We ran DFT (r2SCAN) on GaCaLi (space group P-6m2, #187) and found that its N(E) within ~0.2 eV of EF is 0.746 states/eV per atom.
We ran PBE+D3 on CdSiN2 (space group R3m, #160) (at a pressure of 16 GPa) and found that its volume is 11 Å^3/atom.
When NbSn2S6 (space group P-3m1) (at 3 GPa) is calculated with r2SCAN+rVV10, the a is 3.536 Å, the lattice parameter c is 16.89 Å, the calculated density is 4.745 g cm⁻³ and the average nearest-neighbour interatomic distance is 2.521 Å.
When LiH (space group Fm-3m) (-2.4% biaxial strain in the (111) plane) is calculated with PBE+D2, the volume is 7 Å^3/atom. Experiment gives unstrained LiH (Fm-3m) a volume of 8.45 Å³/atom (diffraction).
We ran PET-OMat-S (machine-learned potential) on ordered Y3Sc0.5In0.5N4 (space group C2/m, #12) ((001) in-plane biaxial strain of +1%) and found that its volume is 14 Å^3/atom.
We ran DFT (PBEsol) on CdI2-type PtSe2 and found that its N(E) within ~0.2 eV of EF is 0.253 states/eV per atom.
We ran RPBE on CaF2-type Al2Pt (+2% (001) biaxial strain, out-of-plane dimension fixed) (remark: without LO-TO splitting) and found that its top zone-centre optical mode is 271 cm^-1.
We ran DFT (PBE) on ordered Mg0.75Zn0.25O (space group Pm-3m, #221) (under uniaxial strain of +0.5% in the [110] direction) and found that its computed lowest direct band-gap energy E_dir is 3.134 eV.
When ordered WS1.2Se0.8 (space group Cm, #8) is calculated with PET-OMat-S+D3(BJ) (machine-learned potential), the E_form is -0.8 eV atom⁻¹.
When BiAsSe2 (space group P3m1) is calculated with PBE+D3 (remark: doubtful: it includes the strain energy of another functional's geometry), the E_form is -0.2 eV atom⁻¹.
When CoPdOSe (space group R3m, #160) is calculated with PET-MAD-S 1.6 (machine-learned potential), the volume is 14 Å^3/atom.
When CdAu (space group P63/mmc, #194) is calculated with PBE+D3(BJ), the volume is 22 Å^3/atom. In experiments on CdAu (Pm-3m), the volume is 18.30 Å³/atom (diffraction).
When ZnEuSiSe4 (space group Ama2, #40) ((010) in-plane biaxial strain of +1%) is calculated with DFT (LDA), the volume is 24 Å^3/atom.
We ran RPBE on SnGe3O8 (space group C2/m) and found that its computed band gap is 1.5 eV.
When K2PtCl6-type WRb2Cl6 is calculated with DFT (PBEsol), the volume is 26 Å^3/atom. As measured, it has a volume of 27.42 Å³/atom (293 K, diffraction).
We ran hybrid DFT (HSE06) on zinc-blende SnC (space group F-43m) (at 4 GPa) and found that its computed band gap is 1.7 eV.
We ran DFT (PBEsol) on ZrLi8O6 (space group R-3, #148) and found that its lowest zone-centre optic mode frequency (negative when imaginary) is 194.2 cm^-1.
We ran DFT (PBEsol) on Ni4GeSi (space group Pmc21) (-2.4% biaxial strain in the (100) plane) and found that its N(E) within ~0.4 eV of EF is 0.439 states/eV per atom, its total energy per atom referenced to zero strain is 12.39 meV/atom and its mean in-plane normal stress in the tension-positive convention is -7.822 GPa.
When SiPI (space group Ima2) is calculated with PET-MAD-S 1.6+D3(BJ) (machine-learned potential) (remark: doubtful: it relaxed to a cell whose proportions differ from the given one's by over 8%), the E_form is 0.0 eV atom⁻¹.
When ordered Ga0.75Al0.25As (space group Cm, #8) ((001) in-plane biaxial strain of +0.5%) is calculated with GFN1-xTB (tight binding) (remark: without LO-TO splitting), the top zone-centre optical mode is 319 cm^-1.
We ran SevenNet-l3i5 (machine-learned potential) on ordered Sn0.5Si0.5Ge2Pb (space group Amm2, #38) ((010) in-plane biaxial strain of -0.75%) and found that its volume is 29 Å^3/atom.
We ran MACE-MPA-0+D3(BJ) (machine-learned potential) on MgZnSe2 (space group R3m) and found that its bulk modulus B0 is 56 GPa.
We ran MS2 on Ta2S5 (space group Cmmm) and found that its N(E) within ~0.2 eV of EF is 0.494 states/eV per atom.
When NiAs-type MgTe is calculated with DFT (PBEsol) (remark: without LO-TO splitting), the top zone-centre optical mode is 306 cm^-1.
When an atomically thin sheet of GeS is calculated with HSEsol, the valence band maximum below the vacuum level is 5.2 eV.
We ran PBE+U on Ho2GdFe2Ge7 (space group Amm2) and found that its E_form is -0.5 eV atom⁻¹.
We ran PET-OMat-S (machine-learned potential) on Nb (space group Fm-3m) (remark: doubtful: the cell is unstable against strain in DFT) and found that its c11 is 0.50 GPa, its c12 is 223.7 GPa and its c44 is -42.26 GPa.
When tetragonal perovskite TiPbO3 ((110) in-plane biaxial strain of +3%) is calculated with DFT (PBEsol), the computed band gap is 1.6 eV.
When Ta2Bi2SrO9 (space group I4/mmm, #139) ((001) in-plane biaxial strain of -1%) is calculated with SCAN, the computed band gap is 2.6 eV. When unstrained Ta2Bi2SrO9 (Cmc21) is measured, the band gap is 3.94 eV (photoconductivity).
When ordered Sn0.5GeSi1.5N4 (space group Pm, #6) ((001) in-plane biaxial strain of +2.4%) is calculated with HSE06@PBE, the computed band gap is 3.8 eV.
We ran DFT (PBE) on VMnO4 (space group Cmmm, #65) ((001) in-plane biaxial strain of -2%) and found that its volume is 10 Å^3/atom.
When ordered Si1.5Ge0.5C (space group P3m1, #156) (at a pressure of 1.5 GPa) is calculated with DFT (LDA), the volume is 13 Å^3/atom.